DFT results

## ZrS (space group I41md)
HSE06 hybrid DFT results
volume: 18 Å³/atom
lab value: ZrS (P4/nmm): volume = 19.88 Å³/atom (diffraction)

## Ni3CuAl2 (space group P4/mmm)
vdW-DF3-opt1 results
volume: 11 Å³/atom

## GaAl2BP4 (space group Pmm2), at 1.5 GPa
PBEsol+D3(BJ) results
volume: 17 Å³/atom

## CaZrSiGeO7 (space group P1)
rigid-ion Morse (force field) results
volume: 13 Å³/atom

## NaFeO6Cl (space group P312)
AM05 results
volume: 11 Å³/atom

## GaAl2As3 (space group I-4m2), uniaxially strained by +2% along [001]
GGA-PBEsol results
volume: 23 Å³/atom

## Mg2BN2I (space group C2/c)
r2SCAN meta-GGA results
volume: 16 Å³/atom

## ZrTiF4 (space group Pm)
rVV10 results
volume: 13 Å³/atom